First-principles data

ordered AlP₀.₅As₀.₅ (space group Pm), uniaxially strained by +0.8% along [010]; DFT-PBE (remark: without LO-TO splitting); highest optical phonon frequency at Γ 419 cm^-1
cubic BAs (space group F-43m), +1% biaxial strain in the (001) plane, other dimensions held; DFT-PBEsol; calculated electronic band gap 0.99 eV; vs expt.: unstrained BAs (cubic, F-43m): band gap = 1.81 eV
rock-salt InN; DFT (r2SCAN); V/N 12.6 Å3/atom; vs expt.: InN (P63mc): volume = 15.39 Å³/atom (diffraction)
Co₃NiSb₂As₆ (space group P2/m); DFT-PBE; maximum local spin moment 0.000 Bohr magnetons
Ag2GaAlS4 (space group I-4); r2SCANh+D4; calculated direct band gap 2.647 eV
cubic perovskite SrNbO₃ (space group Pm-3m), (110) in-plane biaxial strain of +0.75%; DFT-PBE; density of states N(E) averaged over approximately EF ± 0.2 eV 0.252 states/eV per atom; energy difference ΔE with respect to the unstrained lattice 1.215 meV/atom; mean biaxial stress (tension positive) 2.100 GPa
LiAgClBr (space group P4/mmm), -1.2% biaxial strain in the (100) plane; PBE+D3 (remark: without LO-TO splitting); highest optical phonon frequency at Γ 167 cm^-1
ordered Cs₀.₅Rb₀.₅GeCl₃ (space group Pm); revPBE+D3(BJ) (remark: doubtful); directionally averaged hole effective mass (harmonic mean) 2.215 m₀
Ca2ZrTaO6 (space group P4/mmm); DFT-PBEsol; V/N 13.2 Å3/atom
Pd₆GeSi₂ (space group P-6); PW91; formation energy from the elements -0.63 eV/atom
InGa₅Te₆, ultrathin sheet, in-plane strain: +1.2%, biaxial; DFT (LDA); electron effective mass m* 0.22 m₀
PbGe (space group F-43m); DFT-PBEsol; formation energy from the elements 0.26 eV/atom